When Sn₃Ti₅O₁₆ [P4̄m2, no. 115] is calculated with r2SCAN+U, the volume per atom is 12.3 Å³/atom.
We ran r2SCAN on Sc2Os3Ge [R-3m] and found that its volume per atom is 16.5 Å³/atom.
We ran r2SCAN+U on double perovskite CoSr₂TeO₆ and found that its volume per atom is 12.6 Å³/atom.
When 4H-germanium is calculated with r2SCAN, the volume per atom is 22.9 Å³/atom. In the lab, Ge (Fd-3m) shows a volume of 22.63 Å³/atom (diffraction).
We ran r2SCAN on Ru₄Zr₂ScEr [P4mm, no. 99] and found that its volume per atom is 17.4 Å³/atom.
When Zn₂LuLiTe₄ [R3m, no. 160] is calculated with r2SCAN+rVV10, the volume per atom is 29.0 Å³/atom.
When PdMn₂O₆ [Pnnm, no. 58] is calculated with r2SCAN+U, the volume per atom is 9.6 Å³/atom.
When Mn₆Cu₂LiTe₉ [Imm2, no. 44] is calculated with r2SCAN, the volume per atom is 29.5 Å³/atom.
We ran r2SCAN on Hf₂LuCaN₄ [P2/m, no. 10] and found that its volume per atom is 12.6 Å³/atom.
When high-pressure delta-vanadium pentoxide is calculated with r2SCAN+U, the volume per atom is 10.2 Å³/atom. Experiment gives V2O5 (Pmmn) a volume of 12.91 Å³/atom (diffraction).
We ran r2SCAN+rVV10 on Ru₄Ag₃Te₉Br [P2₁, no. 4] and found that its volume per atom is 23.3 Å³/atom.
When NiAs-type vanadium monotelluride is calculated with r2SCAN, the volume per atom is 22.9 Å³/atom. Experimentally, it has a volume of 20.61 Å³/atom (diffraction).
When zinc nitride (Zn₃N₂) [R3̄c, no. 167] is calculated with HSE06, the volume per atom is 11.3 Å³/atom.
We ran r2SCAN+U on Zn2Mo3O8 [P63mc] and found that its volume per atom is 11.0 Å³/atom. Experiment gives Zn2Mo3O8 (P63mc) a volume of 11.00 Å³/atom (18 K, diffraction).
We ran r2SCAN+rVV10 on OsSb2 [Pnnm] and found that its volume per atom is 21.4 Å³/atom. In the lab, it shows a volume of 21.26 Å³/atom (diffraction).
We ran r2SCAN on Sn₁₆Pt₁₆S₁₅ [R3, no. 146] and found that its volume per atom is 19.8 Å³/atom.
When Ca₂BN₂ [R3̄m, no. 166] is calculated with r2SCAN, the volume per atom is 20.9 Å³/atom.
When VMg₂O₃ [C2/m, no. 12] is calculated with r2SCAN+U, the volume per atom is 9.6 Å³/atom.
We ran r2SCAN on RuCoB₂ [Pmn2₁, no. 31] and found that its volume per atom is 8.7 Å³/atom.
We ran r2SCAN+rVV10 on AgAl(AsO4)F [Pnna] and found that its volume per atom is 12.5 Å³/atom.
We ran r2SCAN on zinc phosphate (Zn₃(PO₄)₂) [R3, no. 146] and found that its volume per atom is 12.9 Å³/atom. In experiments on Zn3(PO4)2 (C2/c), the volume is 12.80 Å³/atom (diffraction).
We ran r2SCAN+rVV10 on HfZrSe2 [P-6m2] and found that its volume per atom is 19.5 Å³/atom.
We ran r2SCAN on Co3AlO6 [I41/amd] and found that its volume per atom is 9.3 Å³/atom.
When AgCo₄Sc₃ [Im3̄m, no. 229] is calculated with r2SCAN, the volume per atom is 15.1 Å³/atom.